At the DFT (LDA) level, the neutral O self-interstitial (Oᵢ) in CdNiO₂ (R3̄m) (32-atom cell) (remark: doubtful) shows a total spin moment per cell of 0.102 μ_B and a highest spin magnetic moment among all atomic sites of 1.435 μ_B.
According to DFT-r2SCAN, the LiAg₂ (001) surface (P2/m) (6.7 Å film) (remark: doubtful) has a D(E) averaged from about 0.2 eV below to about 0.2 eV above E_F of 0.320 states/eV per atom.
According to DFT-r2SCAN, a neutral S-on-Nb antisite (S(Nb)) in NbPS (Immm) (30-atom cell) has an average outward displacement of the defect's nearest neighbors of 0.089 Å and a max. displacement of host atoms of 0.207 Å.
According to DFT (LDA), the α-cristobalite SiO₂ (001) surface (P4₃2₁2) (5.3 Å film) has a VBM depth below vacuum of 8.22 eV. Experiment gives SiO2 (amorphous) an ionisation energy of 9.4 eV.
At the DFT-PBE level, bcc Fe (Im3̄m) shows a net magnetic moment μ of 2.10 μB per atom. Measurements on it find a saturation moment per atom of 2.219 μB (0 K).
At the DFT-PBE level, ordered W₀.₅Mo₀.₅Ru₃ (Amm2) (under -4.5% of biaxial strain in the (11-20) plane) shows a D(E) averaged from about 0.4 eV below to about 0.4 eV above E_F of 0.926 states/eV per atom.
At the PBE0@PBE level, a neutral P-on-Ga antisite in wurtzite GaP (P63mc) (36-atom cell) shows a calculated widest band gap in the vicinity of the Fermi level of 1.103 eV and a calculated ε(lowest unoccupied) − ε(highest occupied) of 1.103 eV. In experiments on GaP (P63mc), the band gap is 2.19 eV (nanostructure, film, 10 K, photoluminescence excitation).
At the PBE+D3(BJ) level, a two-dimensional structure of Ga₃P₃H₂ (R3m) (1 layer) shows a calculated energy gap of 1.39 eV.
At the DFT (LDA) level, ordered NiGe₀.₂₅Si₀.₇₅ (Pmm2) (remark: doubtful: it includes the strain energy of another functional's geometry) shows a formation energy per atom of -0.45 eV per atom.
At the DFT (LDA) level, the CaF2-type NiSi₂ (111) surface (9.3 Å film) shows a D(E) averaged from about 0.2 eV below to about 0.2 eV above E_F of 0.349 states/eV per atom.
According to DFT-PBE, a (110)-oriented film of InSb (about 9 Å thick, with As for the outermost Sb) has a calculated energy gap of 0.56 eV.
According to DFT (LDA), a two-dimensional structure of Sb₄SSeTe₄ (remark: doubtful) has an electron affinity (EA) of 4.89 eV.
At the DFT-PBEsol level, a neutral S vacancy (V(S)) in a sheet of WSSe (36-atom cell) (remark: doubtful) shows an electron affinity (EA) of 4.51 eV.
At the r2SCAN+rVV10 level, a (010)-oriented film of AgAl₃ (about 12 Å thick ({110} on the underlying cubic axes)) (remark: doubtful) shows a D(E) averaged from about 0.2 eV below to about 0.2 eV above E_F of 0.443 states/eV per atom.
At the DFT-PBE level, rock-salt NaCl (Fm-3m) shows a cell volume per atom of 22.9 Å3/atom. Experimentally, it has a volume of 22.19 Å³/atom (diffraction).
At the DFT-PBE level, a Nb-on-Ti substitution (Nb(Ti)) in ordered Zr₀.₅Ti₀.₅O₂ (I4̄m2) (1 in 5) (remark: doubtful) shows a total spin moment per cell of 0.111 μ_B and a highest spin magnetic moment among all atomic sites of 0.022 μ_B.
At the PBEsol+D3 level, the β-SrSi₂ (110) surface (I4₁/amd) (4.7 Å film) shows a WF of 3.04 eV.
According to PET-MAD-S 1.6 (machine-learned potential), a neutral Nb vacancy (V(Nb)) in TaNbS₂Se₂ (P6̄m2) (24-atom cell, from the pure elements) (remark: doubtful: it includes the strain energy of another functional's geometry) has a formation energy of 5.97 eV.
At the rev-vdW-DF2 level, a sheet of In2BrI (Amm2) (3 layers) (remark: doubtful) shows a harmonic average of the effective mass of holes over crystal directions of 0.327 m_e.
According to HSE06@PBE, a two-dimensional structure of epsilon-GaTe (3 layers) has a calculated smallest direct gap of 1.514 eV. Experimentally, GaTe (P63/mmc) has a smallest direct gap of 1.45 eV (film, optical transmission).
At the GW (G₀W₀@PBE) level, Mg₂Hg₂SeS₃ (Fmm2) shows a calculated energy gap of 1.68 eV.
At the PBE+D3(BJ) level, ZrPI (P3m1) shows a lattice parameter a of 3.825 Å, a lattice parameter c of 6.229 Å, a theoretical density of 5.241 g/cm3, an average nearest-neighbour interatomic distance of 2.693 Å and a mean bond length at the Zr site for 3-fold coordination of 2.531 Å.
According to PET-OMat-S (machine-learned potential), the neutral Sn self-interstitial (Snᵢ) in ordered Sn₀.₂₅Si₀.₇₅ (R3̄m) (32-atom cell, Sn-rich) has a formation energy of 2.98 eV.
At the DFT-PBE level, ordered Na₀.₂₅Li₁.₇₅O (P4̄3m) shows a calculated widest band gap in the vicinity of the Fermi level of 4.446 eV and a calculated ε(lowest unoccupied) − ε(highest occupied) of 4.446 eV.
According to optB88-vdW, the scheelite-type ZrGeO₄ (001) surface (10.5 Å film) has a calculated smallest direct gap of 3.831 eV.
At the Stillinger-Weber (force field) level, ordered Cd₀.₈Hg₀.₂Se (Imm2) shows a G_VRH of 28.41 GPa, a VRH Young's modulus of 72.33 GPa, a largest normal-mode wavenumber at the simulation cell's Brillouin-zone center of 256.1 1/cm, a VRH Poisson's ratio of 0.273, a polycrystalline longitudinal elastic wave velocity v_l of 3.817 km s⁻¹ and a v_t (polycrystal) of 2.132 km s⁻¹.
According to DFT-PBE, a P-on-O substitution (P(O)) (next to 2 Zr) in Pb₂ZrTiO₆ (Pmm2) (8.33% P) has a lattice parameter a of 4.875 Å, a b-axis lattice constant of 7.941 Å, a lattice parameter c of 4.028 Å, a mean dopant-site bond length (CN = 2) of 2.758 Å and a relative variation of the volume per atom of 8.705 %.
At the SevenNet-0 (machine-learned potential) level, NaCl-type SnS shows a largest normal-mode wavenumber at the simulation cell's Brillouin-zone center of 75.21 1/cm.
At the MACE-MPA-0 (machine-learned potential) level, CsRbPtCl₆ (F4̄3m) shows a K_0 of 9 GPa.
At the DFT-PBEsol level, a neutral O vacancy (Vac(O)) in rutile VO₂ (P4₂/mnm) (24-atom cell, V-rich) shows a formation energy of 0.20 eV.
According to DFT-PBEsol, neutral interstitial O (Oᵢ) in FeNiB₂ (I4̄m2) (32-atom cell) has a D(E) averaged from about 0.4 eV below to about 0.4 eV above E_F of 0.542 states/eV per atom, a spin polarisation near the Fermi level of -23.22 %, a total spin moment per cell of 4.926 μ_B and a highest spin magnetic moment among all atomic sites of 1.144 μ_B.
At the DFT (LDA) level, the (100) surface of LaNi2P2 (I4/mmm) (6.0 Å film) shows a D(E) averaged from about 0.2 eV below to about 0.2 eV above E_F of 0.782 states/eV per atom.